crystal; symmetry; case; method; result; measured
Zr2Te3Se; -; sheet; DFT (PBE); electron work function 4.9 eV; -
NaBiSeTe; P3m1, no. 156; -; DFT (PBE); conduction-band effective mass 0.40 mₑ; -
spinel Lu2CdS4; -; -; r2SCAN meta-GGA; cell volume per atom 24 Å³/atom; volume 23.41 Å³/atom (diffraction)
BaCaSn2O6; P4/mmm, no. 123; -; HSE03; computed min. direct gap 3.563 eV; -